crystal & symmetry & case & experiment & method & remark & result \\
\hline
half-Heusler NbRuSb & F-43m & - & - & HSE06 & - & theoretical VBM–CBM gap 1.02 eV \\
SrCa₂NBi & P4/mmm & - & - & PET-OMAD-S (machine-learned potential) & - & volume per atom 24.4 Å3/atom \\
ZnGeN₂ & R3̄m & -1.2% (0001) biaxial strain & - & PBE & - & total energy per atom referenced to zero strain 4.132 meV per atom; direction-averaged in-plane stress σip (positive for tension) -5.978 GPa \\
L12 PtCu₃ & - & - & - & PET-OMAD-S (machine-learned potential) & without LO-TO splitting & maximum zone-center phonon frequency (no LO-TO splitting) 234 cm-1 \\
GaBAs2 & P-4m2 & +2.4% biaxial strain in the (001) plane & - & LDA & - & total energy per atom referenced to zero strain 11.07 meV per atom; direction-averaged in-plane stress σip (positive for tension) 4.102 GPa \\
LiRuGa₂ & Fm3̄m & - & a = 6.077 Å (diffraction) & PBEsol & - & lattice constant a 5.983 Å; mass per unit volume 7.676 g/cm3; average nearest-neighbor distance ⟨dNN⟩ 2.591 Å \\
zinc-blende HgSe & F-43m & - & bulk modulus = 51.7 GPa (zincblende) & PBEsol & - & B0 52 GPa \\
B1 InN & - & - & InN (P63mc): formation enthalpy = -4.8 kcal/mol (298 K) & PBEsol & - & ΔHf 0.17 eV atom⁻¹ \\
B4AsN3 & P-43m & - & - & PET-MAD-S 1.6 (machine-learned potential) & - & volume per atom 7.8 Å3/atom \\
NbAl & I4₁/amd & - & - & PBE & - & electronic DOS in a window of about ±0.2 eV centered on the Fermi energy 0.544 states/eV per atom; average electron speed at the Fermi level 4.350 10⁵ m/s \\
epsilon-HfH₂ & I4/mmm & - & - & PBE & - & elastic stiffness coefficient c33 176.8 GPa; elastic stiffness coefficient c44 44.62 GPa; Voigt-Reuss-Hill Poisson ratio ν_VRH 0.390; longitudinal wave velocity of the polycrystalline aggregate 4.118 km/s; transverse acoustic velocity vT in polycrystalline form 1.752 km/s; Debye temperature from elastic constants 286.7 K \\
Ti₂InGe & P6₃/mmc & - & - & LDA (VWN) & - & electronic DOS in a window of about ±0.2 eV centered on the Fermi energy 0.640 states/eV per atom \\
PtCuAl₂ & P3m1 & - & - & PBEsol & doubtful & average electron speed at the Fermi level 6.890 10⁵ m/s; product of resistivity and electron mean free path, averaged over directions 10.43 10⁻¹⁶ Ω m²; (ρλ)_ab 10.94 10⁻¹⁶ Ω m²; ρλ product along [001] 9.535 10⁻¹⁶ Ω m² \\
rutile ZnF₂ & - & - & volume = 11.56 Å³/atom (293 K, diffraction) & PBEsol & doubtful & volume per atom 11.7 Å3/atom \\
C54-TiSi₂ & - & uniaxially strained by +1.5% along [010] & - & PBEsol & - & electron-phonon coupling constant λ 0.285; conduction-electron mean free path at 300 K 11.71 nm \\
NbTa₂C₃ & P3̄m1 & - & - & PET-OMat-S (machine-learned potential) & - & ΔHf -0.60 eV atom⁻¹ \\